First-principles data

We ran GGA-PBEsol on NbW3GeSi7 (space group No. 44) and found that its volume is 13.8 Å³/atom.
We ran GFN1-xTB (tight binding) on NbWS4 (space group Cm) and found that its volume is 16.3 Å³/atom.
When nickeline (NiAs) (space group P63/mmc) (+1.5% uniaxial strain along [11-20]) is calculated with GGA-PBE, the volume is 14.6 Å³/atom. In experiments on unstrained NiAs (P63/mmc), the volume is 14.07 Å³/atom (diffraction).
When ordered CdSe0.5Te0.5 (space group No. 156) (8 GPa) is calculated with r²SCAN, the volume is 27.9 Å³/atom.
When Al4In3P3As4 (space group No. 160) (1.5 GPa) is calculated with GFN1-xTB (tight binding), the volume is 23.0 Å³/atom.
When PbMgCa2Ge2 (space group No. 115) (ordered P-4m2 structure with 100% unlike-atom pairs) is calculated with MACE-MPA-0 (machine-learned potential), the volume is 27.3 Å³/atom.
When Li5PS4Cl2 (space group Amm2) (-0.75% uniaxial strain along [010]) is calculated with GGA-PBE, the volume is 18.8 Å³/atom.
We ran r²SCAN on SnZnPSb (space group No. 24) and found that its volume is 26.8 Å³/atom.
When AlLiSe2 (space group No. 166) is calculated with PBE+D3(BJ), the volume is 18.0 Å³/atom.
When Sr2TiSnO6 (space group I4/m) (at 4 GPa) is calculated with SevenNet-0 (machine-learned potential), the volume is 12.7 Å³/atom.
We ran GGA-PBE on TlAgHfMg (space group No. 216) and found that its volume is 21.0 Å³/atom.
We ran SevenNet-l3i5 (machine-learned potential) on hexagonal CrSi2 and found that its volume is 11.9 Å³/atom. In the lab, it shows a volume of 12.02 Å³/atom (diffraction).